Simulation summary

crystal & space group & system & expt. & method & remark & highest Γ-point phonon frequency [cm⁻¹] \\
\hline
Ba$_2$HfZrO$_6$ & Fm$\bar{3}$m, cubic & - & - & DFT (PBEsol) & without LO-TO splitting & 810 \\
Cl6 K2 La1 Rb1 & R3 & +1.5% [0001] uniaxial strain & - & DFT (r2SCAN) & without LO-TO splitting & 242 \\
Sr$_2$ZnGa$_3$ & Cm, monoclinic & - & - & PET-OMat-S (machine-learned potential) & without LO-TO splitting & 171 \\
γ′-TiCo$_3$ & - & under biaxial strain of +2.4% in the (110) plane & - & PET-OMat-S (machine-learned potential) & without LO-TO splitting & 270 \\
InGa$_3$As$_2$Sb$_2$ & Amm2, orthorhombic & P = 2 GPa & - & DFT (PBEsol) & without LO-TO splitting & 240 \\
Ba$_3$SrZn$_2$S$_6$ & Cm, monoclinic & - & - & DFT (r2SCAN) & without LO-TO splitting & 302 \\
MgZn$_3$Te$_4$ & P$\bar{4}$3m, cubic & under biaxial strain of -1.5% in the (110) plane & - & DFT (PBEsol) & without LO-TO splitting & 274 \\
Cs3TeO3F3 & R3 & - & - & DFT (r2SCAN) & without LO-TO splitting & 770 \\
TiIrRhGa & I$\bar{4}$m2, tetragonal & - & - & DFT (PBEsol) & without LO-TO splitting & 260 \\
BaAgZn$_2$Ga & Imm2, orthorhombic & P = 3 GPa & - & DFT (r2SCAN) & without LO-TO splitting & 187 \\
In$_6$N$_2$P$_3$As & P3m1, trigonal & - & - & DFT (r2SCAN) & without LO-TO splitting & 520 \\
TaRuIrAl & Pmmm, orthorhombic & - & - & hybrid DFT (HSE06) & without LO-TO splitting & 319 \\
rubidium silanide & P2$_1$/m, monoclinic & - & - & DFT-LDA & without LO-TO splitting & 1869 \\
β-GaS & P63/mmc & +2.4% shear strain between [1-100] and [0001] & unstrained GaS (layered hexagonal, P63/mmc): highest zone-centre phonon 359 cm⁻¹ (Raman spectroscopy) & DFT-LDA & without LO-TO splitting & 369 \\
zinc-blende GaAs & F-43m & - & highest zone-centre phonon 268.2 cm⁻¹ (far-infrared ellipsometry) & GFN1-xTB (tight binding) & without LO-TO splitting & 213 \\
InGa3NAs3 & Pm & +3% biaxial strain in the (010) plane & - & DFT (r2SCAN) & without LO-TO splitting & 509 \\
Zr$_2$RuSi$_2$ & Immm, orthorhombic & uniaxial [001] strain of +0.5% & - & DFT (r2SCAN) & without LO-TO splitting & 433 \\
Pd3SeS5 & P3m1 & - & - & rVV10 & without LO-TO splitting & 299 \\
Ca$_2$Al$_2$In & Immm, orthorhombic & - & - & PET-MAD-S 1.6 (machine-learned potential) & without LO-TO splitting & 294 \\
LiAlS2 & P63/mmc & - & - & r2SCAN+D4 & without LO-TO splitting & 682 \\
karelianite (vanadium sesquioxide) & - & - & - & PET-OMat-S (machine-learned potential) & without LO-TO splitting & 659 \\
ScZrRhCu & F$\bar{4}$3m, cubic & under biaxial strain of +1.5% in the (001) plane & - & DFT (PBEsol) & without LO-TO splitting & 243 \\
CaLaNi & I4mm, tetragonal & - & - & MACE-MPA-0 (machine-learned potential) & without LO-TO splitting & 153 \\
Pb$_2$Be$_4$S$_3$Se$_3$ & P3m1, trigonal & - & - & DFT (r2SCAN) & without LO-TO splitting & 519 \\